Simulation summary

compound; symmetry; theory; average volume per atom [Å^3/atom]; measured
zircon-type ZrSiO4; -; r2SCAN+D4; 10.9; volume 10.86 Å³/atom (diffraction)
calcite-type gallium borate; -; HSE06 hybrid DFT; 8.6; volume 8.53 Å³/atom (100 K, diffraction)
AlB2-type titanium diboride; #191; HSE06 hybrid DFT; 8.4; volume 8.59 Å³/atom (diffraction)
chalcopyrite CdGeAs2; I-42d; DFT-LDA; 24.2; -